Simulation summary

* L10 FePt [P4/mmm]: PET-OMat-S (machine-learned potential) V/N 14.0 Å^3/atom; vs measured: volume = 13.80 Å³/atom (diffraction)
* Sc2In3GaN6 [Cm]: PET-MAD-S 1.6 (machine-learned potential) softest optical mode frequency at q = 0 (negative if unstable) -115.4 cm-1
* Ag2CuSn [Pmm2], +0.8% biaxial strain in the (001) plane: PBEsol lattice constant a 4.632 Å, length of lattice vector b 5.947 Å, lattice constant c 4.913 Å, ρ 9.768 g cm⁻³, average nearest-neighbor distance 2.816 Å, minimum first-shell distance around Sn 2.797 Å
* anatase-type ZrO2 [I41/amd]: rev-vdW-DF2 calculated energy gap 3.82 eV; vs measured: ZrO2 (phase not stated): band gap = 5.8 eV
* Sb2Te3, 2D slab, +1.5% biaxial strain in its plane: PBE+D3(BJ) ionisation energy 4.99 eV
* MgZn2Se3 [Imm2], +4.5% uniaxial strain along [001]: GLLB-SC effective mass of electrons 0.16 m0
* MgHfHg6 [P-6m2], -1.5% uniaxial strain along [0001]: r2SCAN near-Fermi-level density of states (DOS, window half-width ≈ 0.2 eV) 0.443 states/eV per atom, energy difference ΔE with respect to the unstrained lattice 0.873 meV atom⁻¹, longitudinal stress in uniaxial tension (+) or compression (−) -0.933 GPa
* Sc2CO [R-3m], +1.6% biaxial strain in the (0001) plane, other dimensions held: LDA (VWN) near-Fermi-level density of states (DOS, window half-width ≈ 0.2 eV) 0.070 states/eV per atom
* TiSn3S8 [R-3m]: PET-OMat-S (machine-learned potential) polycrystalline shear modulus in the Voigt-Reuss-Hill approximation 25.51 GPa, VRH Young's modulus 62.44 GPa, C11 75.68 GPa, C12 21.04 GPa, C13 16.60 GPa, C33 79.18 GPa
* Al2AsP [P-4m2], -1.5% uniaxial strain along [001]: LDA softest optical mode frequency at q = 0 (negative if unstable) 114.4 cm-1
* Fe3RhN [Pm-3m]: PBE magnetization M 1.43 μ_B/atom; vs measured: saturation moment per atom = 1.66 μB (powder, saturation magnetisation)
* SrRu2As2 [I4/mmm]: PBEsol lattice constant a 4.165 Å, lattice constant c 10.98 Å, ρ 7.667 g cm⁻³, average nearest-neighbor distance 2.592 Å, minimum first-shell distance around Ru 2.410 Å, largest Ru–ligand distance in the first coordination shell 2.410 Å; vs measured: a = 4.171, c = 11.184 Å (ThCr2Si2-type tetragonal, powder XRD)
* Ta2Br [C2/m]: SevenNet-l3i5 (machine-learned potential) softest optical mode frequency at q = 0 (negative if unstable) 41.78 cm-1
* Rb2CrF6 [Fm-3m], +3% biaxial strain in the (001) plane: PBEsol ρ 3.588 g cm⁻³, average nearest-neighbor distance 2.092 Å, minimum first-shell distance around Rb 3.012 Å, largest Rb–ligand distance in the first coordination shell 3.093 Å, ε⊥ (normal to the (001) plane) -3.203 %
* SnPbSSe [R3m]: SCAN calculated lowest direct bandgap 0.454 eV
* ScGe2TaO6 [Amm2]: PBEsol V/N 13.2 Å^3/atom
* In5B2N7 [R3m]: r2SCAN calculated energy gap 0.37 eV
* MgCdZn2S4 [P3m1], -0.75% uniaxial strain along [11-20]: PBE strain averaged over the two transverse directions 0.167 %
* NbP [I41md], +1.6% biaxial strain in the (001) plane: PBE energy difference ΔE with respect to the unstrained lattice 8.724 meV atom⁻¹, avg. in-plane stress (+ = tension) 5.701 GPa
* hexagonal HfB2: PBE ρ 11.12 g cm⁻³, average nearest-neighbor distance 2.050 Å, lattice constant a 3.146 Å, lattice constant c 3.485 Å, average distance from the Hf site to its 12 nearest neighbors 2.517 Å; vs measured: density = 11.19 g/cm³, a = 3.141 Å (hexagonal)
* Li4In2GaAs [R-3m], +0.8% uniaxial strain along [11-20]: SevenNet-0 (machine-learned potential) V/N 17.9 Å^3/atom
* HfSnSe4, 2D slab: PBEsol WF 5.81 eV
* SnSiSe4 [C2]: HSE06@PBE calculated energy gap 1.78 eV
* TaW3Ag [Cm], at 2.5 GPa: r2SCAN near-Fermi-level density of states (DOS, window half-width ≈ 0.2 eV) 0.610 states/eV per atom